AlMg3Pt4 in I4/mmm, #139 was studied in SG4, where its E_form equals -0.9 eV atom⁻¹.

In3AlGaPAs4 in C2 was studied in PBE0-1/3, where its computed E_g equals 2.1 eV.

Within hybrid DFT (HSE06), Al2FeNb6 in P-62m, #189 is found to have an E_form of -0.1 eV atom⁻¹.

Within mBEEF, B4InP4Sb in Imm2, #44 is found to have a density of states within about 0.2 eV of the Fermi energy of 0.047 states/eV per atom.

When Cl8OPSb (Pnma) is measured, the volume is 26.86 Å³/atom (diffraction). Cl8OPSb in Pnma, #62 was studied in rVV10, where its average volume per atom equals 26 Å^3/atom.

Within HSE06+D3, Mo3Se4Te2 in P3m1, #156 (pressure: 4 GPa) is found to have a computed direct band gap of 1.329 eV.

Pt8S7Se in P1, #1 (ε_[010] = -1.6%, uniaxial) was studied in hybrid DFT (HSE06), where its average volume per atom equals 17 Å^3/atom.

Within EAM (force field), Cu3Pt5 in P4/mmm, #123 is found to have a stiffness matrix element C44 of 91.07 GPa, a Poisson's ratio ν_H in the Hill approximation of 0.368, a longitudinal wave speed c_L in a polycrystal of 4.058 km s⁻¹, a v_t (polycrystal) of 1.853 km s⁻¹ and a Debye temperature (elastic) of 261.9 K.

Within DFT (r2SCAN), F6Fr2Pt in Fm-3m, #225 is found to have an E_onset (α = 10 μm⁻¹) of 5.492 eV, a reflectance at 589 nm of 5.946 %, a n at 589 nm of 1.645, a 589 nm extinction coefficient of 0.000, a n at 193 nm of 2.270 and a 193 nm extinction coefficient of 0.004.

Zr2SOH2Br2 in Pm (+3.6% shear strain between [100] and [010]) was studied in HSE06+D3, where its computed E_g equals 3.3 eV.

Within WC, β′-RuTa is found to have a reflectance at 589 nm of 52.59 %, a n at 589 nm of 4.330, a 589 nm extinction coefficient of 2.849, a n at 193 nm of 1.227 and a 193 nm extinction coefficient of 3.146.

C15 TaCo2 in Fd-3m was studied in DFT (r2SCAN), where its bulk modulus B equals 231 GPa.

CrRb3Te4 in I-43m, #217 ((001)-plane biaxial strain: -1%) was studied in SOGGA, where its density of states within about 0.2 eV of the Fermi energy equals 0.508 states/eV per atom, its spin polarization around the Fermi energy equals 99.81 %, its highest spin moment of any atom equals 1.410 μ_B, its E_strain equals 0.738 meV/atom and its average in-plane stress (tensile positive) equals -0.302 GPa.

GaInSb2 in P4/mmm, #123 was studied in DFT (r2SCAN), where its E_form equals 0.0 eV atom⁻¹.

Within hybrid DFT (HSE06), CuNiPd4Sn2 in Pmmm, #47 is found to have a bulk modulus B of 155 GPa.

Fe3Sn2 in R-3m, #166 ((0001)-plane biaxial strain: +3%) was studied in MACE-MPA-0 (machine-learned potential), where its E_strain equals 14.30 meV/atom and its average in-plane stress (tensile positive) equals 4.275 GPa.

Within MS-PBEl, CoGa4Sc5 in P4/mmm, #123 ((001)-plane biaxial strain: -1%) is found to have a magnetization M of 0.1 Bohr magnetons per atom.

GaGeNaO4 in I-4, #82 was studied in PBEsol+D3, where its directional harmonic mean hole mass ⟨1/m_h*⟩⁻¹ equals 2.768 mₑ.

IrPd3 in Pm-3m was studied in PBEsol+DMFT, where its computed E_g equals 0.0 eV.

Within hybrid DFT (HSE06), HgSeSn in P3m1, #156 is found to have a computed E_g of 0.0 eV.

Ru7Ti2 in Fmmm, #69 (ε_[001] = +1%, uniaxial) was studied in hybrid DFT (HSE06), where its average volume per atom equals 14 Å^3/atom.

NiO3Sc in Pnma, #62 (AFM, alternating (110) planes) was studied in hybrid DFT (HSE06), where its computed E_g equals 2.1 eV.

Within DFT-LDA, pyrite-type N2Pt ((111)-plane biaxial strain: -1.5%) is found to have a computed direct band gap of 1.841 eV.

AuSb2Si4 in C2/m, #12 ((001)-plane biaxial strain: -2%) was studied in HISS, where its computed E_g equals 0.0 eV.

Within DFT (PBEsol), Ge5S2SeTe2 in I4mm, #107 (remark: doubtful) is found to have an E_onset (α = 10 μm⁻¹) of 0.642 eV.

As measured, unstrained GaTi3 (P63/mmc) has a volume of 16.54 Å³/atom (diffraction). GaTi3 in I4/mmm, #139 ((001)-plane biaxial strain: +3%) was studied in DFT (PBEsol), where its average volume per atom equals 16 Å^3/atom.

Within rVV10, rhombohedral BN ([1-100]–[11-20] shear strain: +3%) is found to have an electron effective mass m* of 0.51 mₑ.

C14H16N2S6 in P-1, #2 (pressure: 4 GPa) was studied in PET-OMat-S+D3(BJ) (machine-learned potential), where its average volume per atom equals 9 Å^3/atom.

Within DFT (PBEsol), CaO4P2 in I4/mmm, #139 is found to have an electron effective mass m* of 0.28 mₑ.

CoAu2Ni2 in I4mm was studied in DFT-LDA (remark: doubtful: it includes the strain energy of another functional's geometry), where its E_form equals 0.2 eV atom⁻¹.

Within PET-MAD-S 1.6+D3(BJ) (machine-learned potential), BiSe2 in C2/m, #12 ((001)-plane biaxial strain: +1.5%) is found to have an average volume per atom of 28 Å^3/atom.

PdAgZnAl in P42/mmc was studied in HSEsol, where its computed E_g equals 0.0 eV.